Simulation summary

rock-salt tin selenide, ε_biax = +2.25% in the (111) plane, all other strains zero by revM06 -> E_strained − E_unstrained 5.073 meV/atom, average in-plane stress (tensile positive) 2.344 GPa
CoRhSr2Si2 in P-4m2, tetragonal, +2.4% (001) biaxial strain by r2SCAN -> perpendicular strain ε_⊥ along the (001) normal -2.692 %
MnAlGe (manganese aluminum germanide) in I4mm, tetragonal by vdW-DF2 -> volume per atom 14.2 Å³ per atom; vs experiment: MnAlGe (P4/nmm): volume = 15.15 Å³/atom (diffraction)
CoRh3P4S4 in R3 by PBEsol -> hole conductivity effective mass (directional harmonic mean) 0.463 m₀